First-principles data

formula; symmetry; case; expt.; method; V/N [Å3/atom]
AlAgS₂; R3̄m; ε_biax = +2% in the (0001) plane; unstrained AlAgS2 (P3m1): volume 18.14 Å³/atom (diffraction); DFT (r2SCAN); 20.3
Al₅NbTaTi; P4/mmm; -; -; DFT-PBEsol; 16.0
BiCa₄Te₂Br; I4/mmm; -; -; r²SCAN+D3(BJ); 31.6
La₂MgSiO₆; I4/m; ε_biax = +2.4% in the (001) plane; -; mBEEF; 11.4
Mo₂NbC; Cmcm; -; -; DFT (r2SCAN); 13.3
Al₄Ti; I4/m; -; -; DFT-PBEsol; 15.9
MoSi2-type Zr2Pd; I4/mmm; -; volume 19.87 Å³/atom (diffraction); PET-MAD-S 1.6 (machine-learned potential); 20.1
Al₃GaIn₂Sb₆; P4̄m2; -; -; DFT (LDA); 30.0